Computed values

## KCuBi2O2S2 (P-4m2, No. 115)
r2SCAN+rVV10 results
calculated Eg: 1.08 eV

## CsRbCd2SbP (P-3m1), on the lattice of CsRbZn2SbP
PET-OMat-S (machine-learned potential) results
polycrystalline shear modulus in the Voigt-Reuss-Hill approximation: 13.76 GPa
Young's modulus (Voigt–Reuss–Hill average): 36.58 GPa
elastic stiffness coefficient c11: 66.03 GPa
elastic stiffness coefficient c12: 33.13 GPa
elastic stiffness coefficient c13: 22.88 GPa
elastic stiffness coefficient c33: 43.15 GPa

## MgTi3N (Pm-3m, No. 221)
DFT-r2SCAN results
a: 4.183 Å
crystal density: 4.127 g/cc
average nearest-neighbor distance: 2.265 Å

## C20H14S2 (P2_1/c, No. 14), at 4 GPa
SCC-DFTB+LJ (tight binding) results
remark: doubtful
directionally averaged hole effective mass (harmonic mean): 4.403 m₀

## FeMn4Ni4 (I4/mmm, No. 139)
DFT-r2SCAN results
remark: not the ground state; doubtful: it includes the strain energy of another functional's geometry
formation enthalpy: 0.35 eV atom⁻¹

## LiICl2 (P63/mmc)
MACE-MPA-0 (machine-learned potential) results
polycrystalline shear modulus in the Voigt-Reuss-Hill approximation: 9.97 GPa
Young's modulus (Voigt–Reuss–Hill average): 26.44 GPa
elastic stiffness coefficient c11: 24.50 GPa
elastic stiffness coefficient c12: 16.26 GPa
elastic stiffness coefficient c13: 12.40 GPa
elastic stiffness coefficient c33: 146.1 GPa

## TaMoC2 (P-6m2, No. 187), shear strain of +6.75% between the [0001] and [11-20] directions
DFT-r2SCAN results
average nearest-neighbor distance: 2.165 Å
d_min(Ta–first shell): 2.193 Å
longest center-to-vertex distance in the Ta coordination polyhedron: 2.367 Å

## Li4BaAs2 (R-3m, No. 166)
WC results
calculated Eg: 0.59 eV

## BaCa2Sn (Cmcm), +1.6% biaxial strain in the (001) plane
DFT-r2SCAN results
DOS near EF (about ±0.2 eV): 0.317 states/eV per atom
E(ε) − E(0): 2.048 meV/atom
half-trace of the in-plane stress tensor (compression negative): 0.506 GPa

## Ti3VMo4Pd4 (Pmm2, No. 25)
DFT-HSE06 results
calculated Eg: 0.00 eV

## C4H4I2HgN2 (C2/c, No. 15)
HSE06+D3(BJ) results
Debye temperature derived from elastic moduli: 130.1 K

## CoAsO4 (P2/m)
mBEEF results
remark: doubtful
directionally averaged hole effective mass (harmonic mean): 3.751 m₀

## PdAu2 (C2/m, No. 12), under uniaxial strain of -3.6% in the [010] direction, other dimensions fixed
DFT-PBEsol results
remark: doubtful
E(ε) − E(0): 15.21 meV/atom

## LaPtSn (F-43m, No. 216)
DFT-PBEsol results
volume: 26.1 Å3/atom
expt.: LaPtSn (Pnma): volume = 23.63 Å³/atom (diffraction)

## Rb2SrZn2S4 (C2/m, No. 12)
GW (G0W0@PBE) results
calculated Eg: 3.64 eV

## Cd3Sn3Se5Te (C2/m), on the lattice of Pb3Sn3Se5Te
DFT-r2SCAN results
average nearest-neighbor distance: 2.892 Å
mean Cd-site bond distance (CN = 6): 3.089 Å